CsVTe2 [C2/c] by HSE12s -> largest spin moment on one atom 2.116 μB
Co1 F6 Rh1 [R-3] by HSE06 hybrid DFT -> largest spin moment on one atom 2.752 μB
Ir1 O4 Rb4 [C2/m] by GGA-PBEsol -> largest spin moment on one atom 1.273 μB
Ca5VO6 [C2/m], +2% uniaxial strain along [010] by r2SCANh (remark: not the ground state) -> largest spin moment on one atom 2.451 μB, energy relative to the unstrained cell 3.217 meV/atom, uniaxial stress, positive in tension 3.947 GPa
Cu1 F6 Mo1 [R-3] by HSE06 hybrid DFT (remark: doubtful) -> largest spin moment on one atom 1.669 μB
GdNbO4 [P2/c] by optB86b-vdW+U -> largest spin moment on one atom 6.841 μB
F6 Ir1 Pb1 [R-3] by HSE06 hybrid DFT -> largest spin moment on one atom 0.635 μB
I6 Mn1 Sr2 [P-31m] by HLE17 -> largest spin moment on one atom 4.568 μB
Cu1 Gd1 O2 [P63/mmc] by GGA-PBEsol -> largest spin moment on one atom 6.843 μB
Rb2MnF4 [I4/mmm] by DFT-LDA -> largest spin moment on one atom 4.751 μB
Ni1 O4 Sr3 [R-3c] by LDA+U -> largest spin moment on one atom 1.508 μB
CuV2O6 [P-1], +1% uniaxial strain along [001], other dimensions held by rev-vdW-DF2+U -> largest spin moment on one atom 0.752 μB; vs experiment: unstrained CuV2O6 (triclinic, P-1): ordered moment = 0.72 μB (for Cu, 0 K, powder neutron diffraction with NMR extrapolation)